scheelite-type NH4TcO4: theory against experiment

Volume. In the lab it is 11.05 Å³/atom (diffraction). Calculations give 10.49 Å³/atom with r2SCAN+rVV10.

Density. Measurements give 2.73 g/cm³. Calculations give 2.85 g/cm³ with r2SCAN+rVV10.